Calculated properties

At the HSE06@PBE level, BaOSZn in No. 63 shows a calculated band gap of 3.5 eV. In experiments on BaOSZn (Cmcm), the band gap is 3.9 eV (powder, diffuse reflectance). At the PBEsol level, CuIn in No. 166 (at 15 GPa) shows a calculated band gap of 0.0 eV.